{"formula": "3R-niobium(IV) selenide", "case": "uniaxially strained by -1.5% along [112̄0]", "experiment": "unstrained NbSe2 (P63/mmc): band gap = 0 eV (a metal, no gap)", "xc": "HSE12s", "computed band gap [eV]": 0.00}
{"formula": "CaZnC2N4", "sg": "R-3m", "case": "1 + 1 superlattice", "xc": "hybrid DFT (HSE06)", "computed band gap [eV]": 4.13}
{"formula": "AgAlS₂ (silver thioaluminate)", "sg": "R3̄m, No. 166", "case": "uniaxially strained by -2.4% along [11̄00]", "experiment": "unstrained AgAlS2 (chalcopyrite, I-42d): band gap = 3.13 eV", "xc": "hybrid DFT (HSE06)", "computed band gap [eV]": 2.56}
{"formula": "TiZrSnS₆", "sg": "Cm, No. 8", "xc": "optB88-vdW", "computed band gap [eV]": 0.51}
{"formula": "ScYSe₃", "sg": "P2₁/m, No. 11", "case": "constrained to the ScBiSe₃ lattice", "xc": "GLLB-SC", "computed band gap [eV]": 2.46}
{"formula": "MnFeIr₆Al₄", "sg": "C2/m, No. 12", "xc": "DFT (LDA)", "computed band gap [eV]": 0.00}
{"formula": "B19 MoRh", "experiment": "MoRh (phase not stated): band gap = 0 eV (a metal, no gap)", "xc": "optB88-vdW", "computed band gap [eV]": 0.00}
{"formula": "InGaAlN3", "sg": "P63mc", "xc": "BLYP", "computed band gap [eV]": 1.14}
{"formula": "SrPdP", "sg": "I4₁md, No. 109", "case": "uniaxially strained by -1% along [100]", "xc": "hybrid DFT (HSE06)", "computed band gap [eV]": 0.00}
{"formula": "Zr3CN2", "sg": "Cm", "xc": "hybrid DFT (HSE06)", "computed band gap [eV]": 0.00}
{"formula": "ZrNb", "sg": "Pm3̄m, No. 221", "xc": "PBEsol+DMFT", "computed band gap [eV]": 0.00}
{"formula": "BAl₂InN₃P", "sg": "Amm2, No. 38", "xc": "HSE12s", "computed band gap [eV]": 1.08}
{"formula": "CsAuF₆ (cesium hexafluoroaurate(V))", "sg": "R3̄m, No. 166", "case": "biaxially strained by -0.5% in the (0001) plane", "xc": "hybrid DFT (HSE06)", "computed band gap [eV]": 4.75}
{"formula": "MgC₂ (magnesium dicarbide)", "sg": "P4₂/mnm, No. 136", "xc": "DFT (PBEsol)", "computed band gap [eV]": 2.34}
{"formula": "Ba₄MgTe₅", "sg": "R3̄m, No. 166", "xc": "rev-vdW-DF2", "computed band gap [eV]": 1.44}
{"formula": "Ta₂V₂CN₃", "sg": "Pmm2, No. 25", "xc": "OFR2", "computed band gap [eV]": 0.00}
{"formula": "NaTaSe₂", "sg": "P6̄m2, No. 187", "xc": "hybrid DFT (HSE06)", "computed band gap [eV]": 0.81}
{"formula": "RbAu₂PS₄", "sg": "I222, No. 23", "case": "constrained to the RbAu₂PSe₄ lattice", "xc": "HISS+SOC", "computed band gap [eV]": 2.97}
{"formula": "HfSnGe₂O₈", "sg": "Imm2, No. 44", "xc": "TASK", "computed band gap [eV]": 3.28}
{"formula": "Ti₄NiPd", "sg": "Cmmm, No. 65", "case": "constrained to the Ti₄PdAu lattice", "xc": "DFT (r2SCAN)", "computed band gap [eV]": 0.00}
{"formula": "1T-HfS2", "sg": "P-3m1", "case": "at 8 GPa", "experiment": "HfS2 (1T, CdI2-type, P-3m1) at ambient pressure: band gap = 1.99 eV (300 K, optical absorption)", "xc": "evGW0@PBEsol", "computed band gap [eV]": 1.21}
{"formula": "AuLi", "sg": "I4₁/amd, No. 141", "xc": "hybrid DFT (HSE06)", "computed band gap [eV]": 0.00}
{"formula": "Mg₂CdZn₂Te₅", "sg": "R3m, No. 160", "xc": "MS0", "computed band gap [eV]": 1.49}
{"formula": "perovskite KZnF3", "sg": "Pm-3m", "xc": "evGW0@PBEsol", "computed band gap [eV]": 8.43}